Task: estimate the r²SCAN+rVV10 result for V4Ni (space group C2/m, monoclinic) (+3% biaxial strain in the (001) plane).
Answer: mean atomic volume 12.9 Å3/atom

Q: What does SCAN+rVV10 give for Pt6AuAs (space group Fm-3m)?
A: The mean atomic volume is 15.2 Å3/atom.

Q: What does LDA give for ordered Sc0.5Al0.5N (space group P3m1, trigonal) (at 5 GPa)?
A: The mean atomic volume is 11.5 Å3/atom.

Q: What does EAM (force field) give for AuCu I (-2% uniaxial strain along [100])?
A: The mean atomic volume is 14.0 Å3/atom.
Experiment gives unstrained AuCu (P4/mmm) a volume of 14.39 Å³/atom (diffraction).

Task: estimate the PBEsol result for Mn2AlB2 MAB phase (space group Cmmm) (+1% biaxial strain in the (001) plane).
Answer: mean atomic volume 9.0 Å3/atom
Measurements on unstrained Mn2AlB2 (Cmmm) find a volume of 9.35 Å³/atom (diffraction).

Task: estimate the AM05 result for Sc2ZrPdCu2Al3 (space group Amm2, orthorhombic).
Answer: mean atomic volume 16.7 Å3/atom

Q: What does PBEsol give for CuAl2-type Ta2Ni (space group I4/mcm) (+1.5% biaxial strain in the (001) plane)?
A: The mean atomic volume is 15.5 Å3/atom.
In the lab, unstrained Ta2Ni (I4/mcm) shows a volume of 15.69 Å³/atom (diffraction).

Task: estimate the PET-OMAD-S (machine-learned potential) result for Sc2LiGa (space group I4/mmm, tetragonal).
Answer: mean atomic volume 18.5 Å3/atom

Q: What does r²SCAN+rVV10 give for TiWSi2O8 (space group Imm2, orthorhombic)?
A: The mean atomic volume is 9.3 Å3/atom.

Q: What does rigid-ion Morse (force field) give for LiNbO3-type ZnSnO3 (space group R3c) (+2.25% uniaxial strain along [0001])?
A: The mean atomic volume is 11.1 Å3/atom.

Task: estimate the PBEsol result for SnN3Cl (space group P21/m).
Answer: mean atomic volume 16.3 Å3/atom

Task: estimate the BEEF-vdW result for Al2RuCu (space group Fm-3m).
Answer: mean atomic volume 13.5 Å3/atom